Ag$_4$ScY [C2/m, no. 12], +1.5% (010) biaxial strain by SevenNet-0 (machine-learned potential) (remark: without LO-TO splitting) → top optical phonon 202 cm-1
Pb3Se2Te [Imm2], on the lattice of Hg3Se2Te by PET-MAD-S 1.6 (machine-learned potential) (remark: without LO-TO splitting) → top optical phonon 165 cm-1
RuTa$_5$ [Cmmm, no. 65] by HSE06 (remark: without LO-TO splitting) → top optical phonon 204 cm-1
CaRhSi5 [P4/mmm] by HSE06 (remark: without LO-TO splitting) → top optical phonon 347 cm-1
β-silicon nitride, +3.38% shear deformation between [0001] and [1$\bar{1}$00] by PBEsol (remark: without LO-TO splitting) → top optical phonon 1040 cm-1; vs lab value: unstrained Si3N4 (P63/m): highest zone-centre phonon 1047 cm⁻¹ (Raman)
ZrV4W [F-43m], at 9 GPa by HSE06 (remark: without LO-TO splitting) → top optical phonon 346 cm-1
AlAs$_3$Ga$_3$P [P3m1, no. 156], -2% (0001) biaxial strain by GFN1-xTB (tight binding) (remark: without LO-TO splitting) → top optical phonon 351 cm-1
Ta$_5$W [P4/mmm, no. 123] by SevenNet-l3i5 (machine-learned potential) (remark: without LO-TO splitting) → top optical phonon 170 cm-1
AgK$_2$O$_4$Sb [I$\bar{4}$, no. 82], +2% (001) biaxial strain by PBEsol (remark: without LO-TO splitting) → top optical phonon 656 cm-1
Si2SnGe [Cc], +2% uniaxial strain along [001], other dimensions held by HSE06 (remark: without LO-TO splitting) → top optical phonon 474 cm-1
Heusler Fe$_2$MnSi by r2SCAN (remark: without LO-TO splitting) → top optical phonon 348 cm-1
silicon carbide (SiC) [Cmmm, no. 65], -0.8% (001) biaxial strain by r²SCAN+D3(BJ) (remark: without LO-TO splitting) → top optical phonon 1456 cm-1; vs lab value: unstrained SiC (3C (zinc blende), F-43m): highest zone-centre phonon 797.5 cm⁻¹ (292 K, FTIR reflectance)
rhombohedral indium oxide, +0.75% (11$\bar{2}$0) biaxial strain by r2SCAN (remark: without LO-TO splitting) → top optical phonon 604 cm-1; vs lab value: unstrained In2O3 (R-3c): highest zone-centre phonon 590.3 cm⁻¹ (powder, room-temperature Raman scattering)
LiSbSr [P4/nmm, no. 129] by HISS+SOC (remark: without LO-TO splitting) → top optical phonon 361 cm-1
AsS$_2$Sb$_2$ [C2/m, no. 12], under 1 GPa by rVV10 (remark: without LO-TO splitting) → top optical phonon 299 cm-1
H$_2$SeSr$_2$ [I4/mmm, no. 139], +6.75% shear deformation between [110] and [001] by r2SCAN (remark: without LO-TO splitting) → top optical phonon 963 cm-1